Calculated properties

- rock-salt InN (Fm3̄m, No. 225), uniaxial [110] strain of +3%: r²SCAN calculated smallest direct gap 0.909 eV; vs measured: unstrained InN (P63mc): band gap 0.7 eV (photoluminescence)
- cubic CaPdF₆ (Fm3̄m, No. 225), constrained to the SrPdF₆ lattice: HSE06 calculated smallest direct gap 4.284 eV
- Pb2CdI6 (P-31m), -2.25% biaxial strain in the (0001) plane, other dimensions held: HSE06+D3 calculated smallest direct gap 3.351 eV, energy relative to the unstrained cell 5.115 meV/atom, mean in-plane stress, positive in tension -0.909 GPa
- rock-salt MgO: MVS calculated smallest direct gap 5.980 eV; vs measured: band gap 7.8 eV